Simulation summary

compound & space group & system & functional & remark & result & experiment \\
\hline
GdAgS2 & R3m & (11-20) face, thickness t = 8.8 Å & DFT (PBE) & - & max. atomic spin moment m_s 6.784 μ_B & - \\
CsCrCl3 & C2/m & (100) surface, 18.6 Å film & DFT (PBEsol) & not the ground state & E_vac − E_VBM 3.09 eV & - \\
Ga8TeSe3S4 & - & two-dimensional structure & DFT-LDA & doubtful & E_vac − E_VBM 6.07 eV & - \\
rhombohedral Bi2Se3 & R-3m & sheet, 2 layers & HSE06@PBE & - & computed band gap 1.00 eV & Bi2Se3 (tetradymite-type layered, R-3m): optical gap 0.52 eV (few layers, film, 6 layers, optical absorption) \\
Cs6O2ICl & P-6m2 & (11-20) face, thickness t = 16.2 Å & DFT-LDA & doubtful: it includes the strain energy of another functional's geometry & specific surface energy 0.13 J/m² & - \\
In2Ga2AsP3 & Pm & - & PBE+D3 & - & mixing enthalpy with respect to Pmc21 InGaP2 and Pmc21 InGaAs2 1.471 meV atom⁻¹ & - \\
rock-salt gadolinium(III) nitride & - & (0 0 1) face, thickness t = 14.8 Å & DFT (PBEsol) & - & D(E) averaged from about 0.2 eV below to about 0.2 eV above E_F 0.027 states/eV per atom; spin polarization near the Fermi level 65.84 %; max. atomic spin moment m_s 6.811 μ_B & - \\
PI3 & R-3 & - & PBE+D3(BJ) & - & elastic modulus C33 12.50 GPa; elastic modulus C44 7.41 GPa & - \\
Na2Li4InSb & R-3m & (10-10) surface, 6.9 Å film & DFT (PBE) & - & computed band gap 0.00 eV & - \\
BeMgO2 & P3m1 & neutral Be-on-Mg antisite, 36-atom cell, from the pure elements & SevenNet-l3i5 (machine-learned potential) & - & E_f -0.52 eV & - \\
CaRh2 & Fd-3m & neutral O interstitial defect, Ca-rich limit, 24-atom supercell & DFT (PBEsol) & doubtful: it includes the strain energy of another functional's geometry & E_f -1.70 eV & - \\
Sn3GeSi2N8 & Pm & neutral vacancy on the Sn sublattice (site 2 of 3), simulation box of 28 atoms & DFT (PBE) & - & net spin magnetisation per cell 4 μ_B; max. atomic spin moment m_s 0.295 μ_B & - \\
RbLuSe2 & R-3m & (11-20) face, thickness t = 6.2 Å & DFT (PBE) & - & specific surface energy 0.56 J/m² & - \\
In3PAsSb & Imm2 & (100) surface, 6.6 Å film & DFT (PBE) & - & E_vac − E_CBM 4.41 eV & - \\
Hg2STe & P-4m2 & neutral Te antisite on the Hg site, biaxially strained by -0.5% in the (001) plane, cell of 32 atoms & DFT (PBE) & - & average outward breathing displacement of the defect's nearest neighbours 0.044 angstrom; maximum displacement of a host atom from its unrelaxed position 0.385 angstrom & - \\
La4As3N & Pm-3m & - & MACE-MPA-0 (machine-learned potential) & - & G_H 45.34 GPa; modulus of elasticity (Hill average) 111.4 GPa; Γ-point frequency of the computational cell's topmost phonon branch 169.6 cm^-1; isotropic Poisson ratio (VRH) 0.229; isotropic aggregate V_P 4.617 km s⁻¹; shear sound speed (polycrystalline) 2.739 km s⁻¹ & - \\
dilithium cuprate (Li2CuO2) & Immm & (0 1 0) face, thickness t = 5.6 Å & DFT (PBE) & - & specific surface energy 0.59 J/m² & - \\
MoSSe & P6_3mc & two-dimensional structure, 1 ML & DFT-LDA & - & energy of cleavage 0.33 J/m² & - \\
Pt3ZnS5O & Amm2 & - & WC & doubtful: it includes the strain energy of another functional's geometry & formation energy per atom -0.49 eV/atom & - \\
GaBNP & P-6m2 & C substituting for N, 1 of 9 replaced & DFT-LDA & - & net spin magnetisation per cell 1 μ_B; max. atomic spin moment m_s 0.218 μ_B & - \\
MgCdZnO3 & P3m1 & - & HSE06@PBE & - & computed maximum bandgap in the neighbourhood of the Fermi energy 1.991 eV; computed E_gap (HOMO-LUMO) 1.991 eV & - \\
Sc3InN4 & Cmmm & - & optB88-vdW & - & mean atomic volume 11.9 Å3/atom & - \\
Mg3ZnO4 & C2/m & (010) surface, 4.5 Å film & HSE06 hybrid DFT & - & computed band gap 2.07 eV & - \\
BeFeNiSi & - & thin (110)-oriented layer, ~8 Å thick, outermost Be replaced by Mg & DFT (PBEsol) & - & mean nearest-neighbor separation 2.298 angstrom; height difference Δz between the highest and lowest atoms 7.532 angstrom; nearest-neighbor distance between a substituted site and the rest of the film 2.562 angstrom & - \\
Li2MnO2F & Cc & (010) surface, 4.4 Å film & LDA+U & - & E_vac − E_CBM 4.35 eV & - \\
W2CuAl5 & Cmmm & under +1.6% of biaxial strain in the (110) plane & DFT (PBE) & - & a-axis lattice constant 5.333 angstrom; lattice constant b 5.435 angstrom; length of lattice vector c 8.382 angstrom & - \\
Ti4AgCu & P4/mmm & (1 1 0) face, thickness t = 6.2 Å & DFT (PBEsol) & - & work function Φ 3.99 eV & - \\
Zn2SiGeP4 & I-4 & - & PBE0 & - & computed band gap 2.52 eV & - \\
WMoSi4 & P4/mmm & (1 0 1) face, thickness t = 8.9 Å & DFT (PBE) & - & D(E) averaged from about 0.2 eV below to about 0.2 eV above E_F 0.454 states/eV per atom & - \\
In4P2AsSb & Pmm2 & - & r2SCAN+D3(BJ)-ATM & - & bulk modulus K 60 GPa & - \\
TiSn3Se8 & P-3m1 & neutral vacancy on the Se sublattice (site 1 of 4), 36-atom cell, μ_i = μ_i(pure element) & PBE+D3(BJ) & - & E_f 1.30 eV & - \\
In3Ga3As2PSb3 & Pm & - & DFT (PBE) & doubtful: it includes the strain energy of another functional's geometry & mixing enthalpy with respect to Pm InGaAsSb and Pm InGaPSb 7.807 meV atom⁻¹ & - \\